{"formula": "monoclinic Sc2V3F15", "sg": "P2/m", "xc": "r²SCAN+U", "highest magnetic moment on any atom [Bohr magnetons]": 1.54, "saturation magnetization [T]": 0.00, "energy of the lowest non-ferromagnetic order relative to the ferromagnetic state [meV per magnetic atom]": -9}
{"formula": "orthorhombic MgNiSi", "sg": "Cmcm", "xc": "GGA-PBEsol", "formation energy [eV/atom]": -0.47}
{"formula": "tetragonal K2PdBr5", "sg": "P4/mmm", "xc": "HSE", "computed band-gap energy [eV]": 0.86}
{"formula": "akimotoite (MgSiO3)", "sg": "R-3", "xc": "GGA-PBE", "density ρ [g/cm3]": 3.68, "ΔE vs. competing phases [meV atom⁻¹]": 117, "cohesive energy per atom [eV/atom]": 5.77, "lab value": "density 3.8 g/cm³ (ilmenite, 298 K)"}
{"formula": "orthorhombic Cs3Ca2MgBi3", "sg": "Cmme", "xc": "r²SCAN+rVV10", "ΔE vs. competing phases [meV atom⁻¹]": 5}
{"formula": "tetragonal LiTlBe2S4", "sg": "I-4", "xc": "HSE", "computed band-gap energy [eV]": 2.47}
{"formula": "CsTaB2O6", "sg": "Cc", "case": "gap: HSE06, wavelength: 589, thickness: 500", "xc": "r²SCAN+rVV10 with independent particles and HSE06's gap, where absorption reaches 1 per μm", "photon energy at α = 1 × 10⁴ cm⁻¹ [eV]": 5.51}
{"formula": "ScAlO3 perovskite", "xc": "HSE", "computed E_g^dir [eV]": 6.77, "density ρ [g/cm3]": 4.31, "ΔE vs. competing phases [meV atom⁻¹]": 26, "lab value": "density 4.28 g/cm³ (perovskite)"}
{"formula": "orthorhombic LaPdSn2", "sg": "Cmcm", "xc": "r²SCAN", "volume [Å³/atom]": 25.4}
{"formula": "tetragonal Sr3FeSbO7", "sg": "I4mm", "xc": "r²SCAN+U", "formation energy [eV/atom]": -2.54}
{"formula": "orthorhombic NbOs2Ir", "sg": "Cmcm", "case": "no spin", "xc": "r²SCAN", "density ρ [g/cm3]": 18.61, "cohesive energy per atom [eV/atom]": 7.76, "electronic density of states at the Fermi level N(E_F) [per eV per atom]": 0.69}
{"formula": "tetragonal SrTcSbF", "sg": "P4/nmm", "xc": "r²SCAN", "remark": "the magnetic order is undecided", "net magnetization [μB per atom]": 0.26}
{"formula": "monoclinic Fe2O3", "sg": "C2", "case": "pH: 7", "xc": "a Pourbaix diagram (r²SCAN, with tabulated energies of ions and oxides)", "Pourbaix decomposition energy at pH 7 and 1.23 V [eV/atom]": 0.00, "atomic fraction lost to dissolution or gas evolution at pH 7 and 1.23 V (excluding O and H) [%]": 0.0, "volume of O-bearing solid corrosion products normalized to the volume of material consumed (pH 7, 1.23 V)": 0.0}
{"formula": "triclinic Hg2AuTe2F", "sg": "P-1", "xc": "r²SCAN+D4", "volume [Å³/atom]": 25.9}
{"formula": "TlPaF6", "sg": "R-3", "xc": "HSE", "computed E_g^dir [eV]": 4.69}
{"formula": "orthorhombic NaBeF3", "sg": "Pbcm", "xc": "HSE", "computed band-gap energy [eV]": 9.44}
{"formula": "monoclinic FeNi4P", "sg": "C2/m", "xc": "r²SCAN", "formation energy [eV/atom]": -0.17}
{"formula": "orthorhombic YRe2B2", "sg": "Fddd", "xc": "r²SCAN", "formation energy [eV/atom]": -0.32}
{"formula": "monoclinic Fe2TiO4", "sg": "C2/m", "xc": "r²SCAN+U", "density ρ [g/cm3]": 4.49, "ΔE vs. competing phases [meV atom⁻¹]": 107, "lab value": "Fe2TiO4 (ulvöspinel, Fd-3m): density 4.8 g/cm³"}
{"formula": "tetragonal RbCuMoS4", "sg": "I-4", "xc": "r²SCAN", "formation energy [eV/atom]": -0.87}
{"formula": "tetragonal La2SnTe3", "sg": "P-4m2", "xc": "GGA-PBEsol", "volume [Å³/atom]": 30.4}
{"formula": "orthorhombic ScAl3N4", "sg": "Pmn2_1", "xc": "r²SCAN", "formation energy [eV/atom]": -1.66}
{"formula": "Ba2CoNbO6", "sg": "Fm-3m", "xc": "r²SCAN", "volume [Å³/atom]": 12.6}
{"formula": "monoclinic SrFeGe", "sg": "P2_1/m", "xc": "r²SCAN", "density ρ [g/cm3]": 4.77, "ΔE vs. competing phases [meV atom⁻¹]": 190, "cohesive energy per atom [eV/atom]": 3.74, "electronic density of states at the Fermi level N(E_F) [per eV per atom]": 0.44}
{"formula": "rhombohedral Na3YbF6", "sg": "R-3", "xc": "r²SCAN", "net magnetization [μB per atom]": 0.10}
{"formula": "Cs2NaFe2S4", "sg": "C2", "xc": "r²SCAN", "volume [Å³/atom]": 28.1}
{"formula": "tetragonal Cs2LiLuSb2", "sg": "P-4m2", "xc": "r²SCAN", "net magnetization [μB per atom]": 0.00}
{"formula": "CuPtAsS2", "sg": "Cmc21", "xc": "GGA-PBE", "net magnetization [μB per atom]": 0.00}
{"formula": "VOBr2", "sg": "Imm2", "xc": "r²SCAN+U", "density ρ [g/cm3]": 4.19, "ΔE vs. competing phases [meV atom⁻¹]": -30}
{"formula": "monoclinic LiNi3Fe2O8", "sg": "Cm", "xc": "r²SCAN", "density ρ [g/cm3]": 5.13, "cohesive energy per atom [eV/atom]": 4.81}
{"formula": "orthorhombic TaNiPt", "sg": "Pbcm", "case": "temperature: 1600", "xc": "PET-MAD, by classical dynamics at 300 K", "linear expansion coefficient α at 300 K from uMLIP molecular dynamics [ppm/K]": 9.8}
{"formula": "Pd2MnSn", "sg": "Fm-3m", "xc": "GGA-PBE", "net magnetization [μB per atom]": 1.05, "lab value": "saturation moment per atom 1.06 μB (L2_1)"}